First-principles data

Compound & Space group & System & Theory & Remark & Result & experiment \\
\hline
(001) NbTi$_{2}$N$_{3}$ surface & I4/mmm, no. 139 & 19.2 Å film & r2SCAN+rVV10 & - & density of states within about 0.2 eV of the Fermi level 0.417 states/eV per atom & - \\
(11-20) RhRu surface & R-3m, no. 166 & 8.0 Å film & PW91 & - & density of states within about 0.2 eV of the Fermi level 1.442 states/eV per atom & - \\
(001) C54-titanium disilicide surface & - & 10.6 Å film & DFT (LDA) & - & density of states within about 0.2 eV of the Fermi level 0.564 states/eV per atom & - \\
(100) NiCoFe surface & I4mm, no. 107 & 3.7 Å film & DFT (LDA) & - & density of states within about 0.2 eV of the Fermi level 1.319 states/eV per atom; spin polarisation near the Fermi level -75.44 %; largest spin moment on one atom 2.958 μB & - \\
NbSiAs & P4/nmm, no. 129 & - & DFT (LDA) & - & density of states within about 0.2 eV of the Fermi level 0.201 states/eV per atom & - \\
Co$_{2}$La$_{2}$O$_{3}$Se$_{2}$ & I4/mmm, no. 139 & - & DFT-PBEsol & not the ground state & density of states within about 0.2 eV of the Fermi level 0.552 states/eV per atom; spin polarisation near the Fermi level -26.66 %; largest spin moment on one atom 2.159 μB & ordered moment 3.29 μB (for Co, neutron powder diffraction) \\
SnSb & Pmna & (100) surface, 12.0 Å film & PBE+D3 & doubtful & density of states within about 0.2 eV of the Fermi level 0.427 states/eV per atom & - \\
(110) fluorite-type cobalt disilicide surface & - & 3.8 Å film & rev-vdW-DF2 & - & density of states within about 0.2 eV of the Fermi level 0.609 states/eV per atom & - \\
CdI2-type iron(II) bromide & P-3m1, no. 164 & - & rev-vdW-DF2 & - & density of states within about 0.2 eV of the Fermi level 0.955 states/eV per atom; mean Fermi velocity 1.203 10⁵ m/s; spin polarisation near the Fermi level -100 %; largest spin moment on one atom 3.452 μB & ordered moment 4.2 μB (for Fe, 4.2 K) \\
(0001) hcp indium surface & P6$_{3}$/mmc, no. 194 & 7.9 Å film & DFT-PBEsol & - & density of states within about 0.2 eV of the Fermi level 0.525 states/eV per atom & - \\
VLuS$_{6}$ & Pm, no. 6 & - & vdW-DF-C09 & - & density of states within about 0.2 eV of the Fermi level 0.286 states/eV per atom & - \\
Au (gold) & - & (111)-oriented surface, 18.8 Å film & DFT-PBE & - & density of states within about 0.2 eV of the Fermi level 0.291 states/eV per atom & - \\
Li3Mg2 & C2/m & (001) surface, 8.9 Å film & RPBE & - & density of states within about 0.2 eV of the Fermi level 0.499 states/eV per atom & - \\
orthorhombic platinum monogermanide & - & - & PBE+rVV10L & - & density of states within about 0.2 eV of the Fermi level 0.256 states/eV per atom & - \\
(110) NbTiSi$_{4}$ surface & F222, no. 22 & 4.2 Å film & DFT-PBE & - & density of states within about 0.2 eV of the Fermi level 0.756 states/eV per atom & - \\
WP (tungsten phosphide) & I4$_{1}$md, no. 109 & (110)-oriented surface, 4.5 Å film & DFT-PBEsol & - & density of states within about 0.2 eV of the Fermi level 0.621 states/eV per atom & - \\
(010) TaTiO$_{4}$ surface & Cmmm, no. 65 & 10.1 Å film & DFT-PBEsol & - & density of states within about 0.2 eV of the Fermi level 0.441 states/eV per atom; spin polarisation near the Fermi level 63.36 %; largest spin moment on one atom 0.535 μB & - \\
(110) TiHfN$_{2}$ surface & P4/mmm, no. 123 & 6.6 Å film & DFT-PBEsol & - & density of states within about 0.2 eV of the Fermi level 0.411 states/eV per atom & - \\
FePt2Hg & P4/mmm & (110) surface, 6.1 Å film & DFT (r2SCAN) & - & density of states within about 0.2 eV of the Fermi level 0.606 states/eV per atom; spin polarisation near the Fermi level -58.95 % & - \\
SnMn$_{3}$ & P6$_{3}$/mmc, no. 194 & - & DFT-PBE & - & density of states within about 0.2 eV of the Fermi level 0.863 states/eV per atom; spin polarisation near the Fermi level -0.84 %; largest spin moment on one atom 1.737 μB & ordered moment 2.54 μB (single crystal, for Mn, single-crystal neutron diffraction at 300 K) \\
InBi & P4/nmm & (001) surface, 20.1 Å film & DFT-PBE & doubtful & density of states within about 0.2 eV of the Fermi level 0.294 states/eV per atom & - \\
RuIrCo3 & I4mm & (110) surface, 5.5 Å film & DFT (r2SCAN) & - & density of states within about 0.2 eV of the Fermi level 1.031 states/eV per atom; spin polarisation near the Fermi level -22.79 %; largest spin moment on one atom 1.991 μB & - \\
(010) Ge$_{2}$SiC surface & Cm, no. 8 & 7.9 Å film & DFT (r2SCAN) & doubtful & density of states within about 0.2 eV of the Fermi level 0.234 states/eV per atom & - \\
AgLi$_{3}$ & Fm-3m, no. 225 & - & AM05 & - & density of states within about 0.2 eV of the Fermi level 0.372 states/eV per atom; mean Fermi velocity 7.651 10⁵ m/s & - \\
(110) Heusler InCu$_{2}$Sc surface & Fm-3m, no. 225 & 4.5 Å film & WC & - & density of states within about 0.2 eV of the Fermi level 0.732 states/eV per atom & - \\
rock-salt HfC & Fm-3m & - & DFT (LDA) & - & density of states within about 0.2 eV of the Fermi level 0.148 states/eV per atom & - \\
(001) Zr$_{2}$HfN$_{3}$ surface & Immm, no. 71 & 19.3 Å film & optB86b-vdW & - & density of states within about 0.2 eV of the Fermi level 0.395 states/eV per atom & - \\
AlB2-type YB2 & P6/mmm & (11-20) surface, 6.5 Å film & DFT-PBE & - & density of states within about 0.2 eV of the Fermi level 0.612 states/eV per atom & - \\
LaNiC2 & Amm2 & - & vdW-DF-cx & - & density of states within about 0.2 eV of the Fermi level 0.528 states/eV per atom; mean Fermi velocity 2.889 10⁵ m/s & - \\
Ga$_{4}$Na & - & (100)-oriented film, about 8 Å thick, with In for the outermost Ga & DFT-PBEsol & doubtful & density of states within about 0.2 eV of the Fermi level 0.313 states/eV per atom & - \\
(110) rock-salt yttrium antimonide surface & Fm-3m, no. 225 & 6.5 Å film & DFT-PBEsol & - & density of states within about 0.2 eV of the Fermi level 0.452 states/eV per atom & - \\
(111) L12 Fe$_{3}$Al surface & Pm-3m, no. 221 & 6.2 Å film & DFT-PBEsol & - & density of states within about 0.2 eV of the Fermi level 1.188 states/eV per atom; largest spin moment on one atom 2.174 μB & - \\